| crystal | symmetry | case | expt. | theory | result |
|---|---|---|---|---|---|
| baddeleyite-type NbNO | No. 14 | - | a = 4.97, b = 5.033, c = 5.193 Å (298 K, X-ray diffraction, on the paper's own axes) | GGA-PBEsol | lattice parameter a 4.952 angstrom; cell parameter along the b axis 5.017 angstrom; unit-cell parameter c 5.168 angstrom; ρ 6.455 g cm⁻³; mean nearest-neighbor separation 2.004 angstrom; β angle of the conventional unit cell 99.96 ° |
| Sr2Cr2OSe2F2 | No. 139 | at 12 GPa | - | r²SCAN | lattice parameter a 4.041 angstrom; ρ 5.899 g cm⁻³; mean nearest-neighbor separation 2.336 angstrom; mean distance between the chromium site and the 2 closest atoms 2.021 angstrom |
| In3Al2As3Sb2 | No. 160 | - | - | r²SCAN | lattice parameter a 4.330 angstrom; unit-cell parameter c 53.20 angstrom; ρ 4.997 g cm⁻³; mean nearest-neighbor separation 2.606 angstrom; min. As–1NN distance 2.455 angstrom; distance from As to its farthest first-shell neighbor 2.662 angstrom |
| CsIO3 | No. 31 | - | CsIO3 (monoclinic): density = 4.85 g/cm³ | GGA-PBEsol | lattice parameter a 6.525 angstrom; cell parameter along the b axis 4.583 angstrom; unit-cell parameter c 6.533 angstrom; ρ 5.232 g cm⁻³ |
| SrSn2Bi | No. 123 | - | - | r²SCAN | lattice parameter a 4.839 angstrom; unit-cell parameter c 5.110 angstrom; ρ 7.412 g cm⁻³; mean nearest-neighbor separation 3.422 angstrom |
| In2Hf2O7 | No. 12 | - | - | HSE | lattice parameter a 6.752 angstrom; cell parameter along the b axis 9.107 angstrom; unit-cell parameter c 5.492 angstrom; ρ 6.984 g cm⁻³; mean nearest-neighbor separation 1.988 angstrom; β angle of the conventional unit cell 100.3 ° |
| A15 V3Au | - | - | a = 4.88 Å (A15) | GGA-PBEsol | lattice parameter a 4.808 angstrom; ρ 10.45 g cm⁻³; mean nearest-neighbor separation 2.475 angstrom |
| Ba2Cu2STeSe | Cm | +2% biaxial strain in the (001) plane | - | HSE | lattice parameter a 12.92 angstrom; cell parameter along the b axis 4.383 angstrom; unit-cell parameter c 7.900 angstrom; ρ 5.662 g cm⁻³; mean nearest-neighbor separation 2.644 angstrom; min. Ba–1NN distance 3.015 angstrom |